Simulation summary

HSE06 gives orthorhombic ordered MnS$_{0.5}$Se$_{0.5}$ (C222) (+3.38% shear, axes [001] and [100]) a calculated E$_{gap}$ of 3.03 eV.
r2SCAN predicts that trigonal PbZnSe$_{2}$ (P3m1) (at 2 GPa) has a calculated E$_{gap}$ of 0.74 eV.
PBE gives LuAuGe (P63mc) (+0.5% uniaxial strain along [0001]) a calculated E$_{gap}$ of 0.00 eV.
HSE06@PBE gives rhombohedral MgZnSi$_{2}$O$_{6}$ (R3) a calculated E$_{gap}$ of 6.65 eV.
r2SCAN gives rhombohedral Mg$_{2}$AsCl (R3m) a calculated E$_{gap}$ of 0.32 eV.
r2SCAN predicts that rhombohedral Zn$_{2}$HfSnO$_{6}$ (R3) has a calculated E$_{gap}$ of 3.38 eV.
rev-vdW-DF2 predicts that Ta2Si4C5Ge (P3m1) has a calculated E$_{gap}$ of 0.00 eV.
PBEsol gives orthorhombic Nb$_{2}$WCrN$_{4}$ (Amm2) (+2% equibiaxial strain in (001)) a calculated E$_{gap}$ of 0.00 eV.
GW (G₀W₀@PBE) gives CdI2-type silicon disulfide (P$\bar{3}$m1) a calculated E$_{gap}$ of 2.36 eV.
LDA gives cubic Li$_{2}$RhIn (F$\bar{4}$3m) (at 5 GPa) a calculated E$_{gap}$ of 0.00 eV.
PBE0@PBE predicts that FeSi-type RuSi (P213) (+1.5% biaxial strain in the (110) plane) (remark: doubtful: the step to a band edge, which was taken from another method's bands, may not hold here) has a calculated E$_{gap}$ of 0.81 eV. In experiments on unstrained RuSi (P213), the band gap is 0.26 eV (electrical transport).
PBEsol gives trigonal Ti$_{2}$CrCN$_{2}$ (P$\bar{3}$m1) (-0.75% equibiaxial strain in (11$\bar{2}$0)) a calculated E$_{gap}$ of 0.00 eV.
LDA gives rhombohedral thallium metavanadate (R3m) a calculated E$_{gap}$ of 1.34 eV.
HSE06 gives rhombohedral ordered Hf$_{0.5}$Zr$_{0.5}$O$_{2}$ (R$\bar{3}$m) a calculated E$_{gap}$ of 5.11 eV.
r2SCAN predicts that HfGa8 (I4/mmm) has a calculated E$_{gap}$ of 0.00 eV.
PBE0 gives β-manganese pyrovanadate a calculated E$_{gap}$ of 1.96 eV. Experimentally, it has a band gap of 1.75 eV (beta, monoclinic thortveitite-like, powder, UV-vis diffuse reflectance).
GW (G₀W₀@PBE) predicts that GeSi5C6 (P3m1) (at 6 GPa) has a calculated E$_{gap}$ of 2.53 eV.
HSE06 predicts that tetragonal perovskite barium titanium oxide has a calculated E$_{gap}$ of 3.14 eV. Experimentally, it has a band gap of 3.3 eV (n-type).
r2SCAN predicts that trigonal ordered MoS$_{1.75}$Se$_{0.25}$ (P3m1) (-0.5% equibiaxial strain in (0001)) has a calculated E$_{gap}$ of 0.74 eV.
LDA gives rhombohedral CuGaCr$_{2}$Se$_{6}$ (R3) a calculated E$_{gap}$ of 0.00 eV.
GW (G₀W₀@PBE) predicts that tetragonal ordered In$_{0.25}$Ga$_{0.75}$P (P$\bar{4}$m2) has a calculated E$_{gap}$ of 1.99 eV.
LDA predicts that PbSnPF (Amm2) (at 2 GPa) has a calculated E$_{gap}$ of 0.00 eV.
WC predicts that cubic titania (Fm$\bar{3}$m) has a calculated E$_{gap}$ of 1.10 eV. In the lab, TiO2 (phase not stated) shows a band gap of 3.0 eV (298 K).
PBE+SOC predicts that tetragonal Si$_{5}$C$_{3}$Ge$_{2}$ (I$\bar{4}$m2) has a calculated E$_{gap}$ of 0.00 eV.
PBE predicts that ZnTe (F-43m) (+3% biaxial strain in the (001) plane, other dimensions held) has a calculated E$_{gap}$ of 0.66 eV. Measurements on unstrained ZnTe (cubic, F-43m) find a band gap of 2.26 eV (300 K).
HSE06@PBE gives monoclinic GeSiO$_{2}$S$_{2}$ (C2) (+2.25% shear, axes [010] and [100]) a calculated E$_{gap}$ of 3.57 eV.
HSE06 gives orthorhombic BaPbPBr (Pmm2) a calculated E$_{gap}$ of 0.71 eV.
PBE gives tetragonal NaSnS$_{2}$ (P4/mmm) a calculated E$_{gap}$ of 0.00 eV.
SCAN gives MgZnAl4O8 (Cm) (+1.5% biaxial strain in the (001) plane) a calculated E$_{gap}$ of 3.95 eV.
B3LYP gives tetragonal Ti$_{2}$Pt$_{2}$GeSi (P$\bar{4}$m2) ((001) in-plane biaxial strain of +1.5%, no out-of-plane cell relaxation) a calculated E$_{gap}$ of 1.99 eV.
LDA gives orthorhombic InGa$_{3}$Sb$_{2}$As$_{2}$ (Amm2) a calculated E$_{gap}$ of 0.00 eV.
r2SCAN gives a freestanding sheet of SnBi$_{2}$Se$_{4}$ a calculated E$_{gap}$ of 0.16 eV.